DFT results

With optB88-vdW, we obtain for cubic Zr3Te (Pm-3m, no. 221) (remark: doubtful) a mean Fermi velocity of 3.348 10⁵ m/s.
With DFT-PBEsol, we obtain for trigonal Ni2In2Ge (P-3m1, no. 164) a volume of 16.1 Å³/atom.
With DFT-HSE06, we obtain for ZrV5Ga2N2 (Amm2) a calculated band gap of 0.00 eV.
Calculations on Zn2TaN3 (Cmc21) with r²SCAN50 yield a calculated band gap of 6.59 eV. When Zn2TaN3 (alloy, P63mc) is measured, the band gap is 2.4 eV (film, UV-Vis absorption).
With DFT-r2SCAN, we obtain for tetragonal In2PdNi (P4/mmm, no. 123) a calculated band gap of 0.00 eV.
Calculations on trigonal PbSi3 (P3m1, no. 156) with DFT-r2SCAN yield a density of 4.952 g/cm³, a mean distance to the nearest neighbour of 2.438 Å, a lattice constant a of 4.072 Å, a lattice constant c of 6.807 Å and a mean distance from the Pb site to its 4 nearest neighbours of 2.607 Å.
Calculations on LaAu2Zn3 (P6/mmm) with DFT-PBEsol yield a resistivity times mean free path, ρλ (in the basal plane) of 12.96 10⁻¹⁶ Ω m², a resistivity times mean free path, ρλ (along c) of 10.77 10⁻¹⁶ Ω m², a Poisson's ratio (Hill average) of 0.326, a longitudinal speed of sound in a polycrystal of 3.833 km/s, a transverse speed of sound in a polycrystal of 1.946 km/s and an elastic Debye temperature of 244.8 K.
Calculations on orthorhombic Ta2NiIrPt2Zn2 (C222, no. 21) (-1.6% isotropic strain within the (001) plane) with CHGNet 0.3.0 (machine-learned potential) yield a lowest optical phonon at the zone centre (negative if imaginary) of 17.13 cm⁻¹.
With PBEsol0, we obtain for rhombohedral Mg2CdZn2S5 (R3m, no. 160) a calculated band gap of 3.70 eV.
Calculations on monoclinic Tl2ThSnS4 (P2/m, no. 10) with DFT-PBEsol yield a shear modulus (Hill average) of 22.64 GPa, a Young's modulus (Hill average) of 58.25 GPa, a Poisson's ratio (Hill average) of 0.286, a longitudinal speed of sound in a polycrystal of 3.327 km/s and a transverse speed of sound in a polycrystal of 1.820 km/s.
With DFT-r2SCAN, we obtain for tetragonal Mo2RhCu (P4/mmm, no. 123) a density of states within about 0.2 eV of the Fermi level of 0.980 states/eV per atom and a mean Fermi velocity of 3.749 10⁵ m/s.
Calculations on tetragonal La5ScRh2Zn4 (I4mm, no. 107) with PET-MAD-S 1.6 (machine-learned potential) yield an energy of formation of -0.46 eV/atom.
Calculations on MnP-type NiSi (Pnma) with DFT-PBEsol yield a volume of 11.8 Å³/atom. As measured, NiSi (Pnma) has a volume of 12.15 Å³/atom (diffraction).
With HISS, we obtain for AgIn2Au (I4mm) a density of states within about 0.2 eV of the Fermi level of 0.271 states/eV per atom and a mean Fermi velocity of 11.60 10⁵ m/s.
Calculations on rhombohedral potassium niobate (R-3, no. 148) with DFT-r2SCAN yield a density of 3.933 g/cm³, a mean distance to the nearest neighbour of 2.056 Å, a lattice constant a of 5.456 Å, a lattice constant c of 17.69 Å and a mean distance from the K site to its 6 nearest neighbours of 2.719 Å. Experiment gives KNbO3 (Amm2) a density of 4.64 g/cm³ (298 K).
Calculations on tetragonal Hf4IrAg (P4/mmm, no. 123) with HSEsol yield a volume of 19.3 Å³/atom.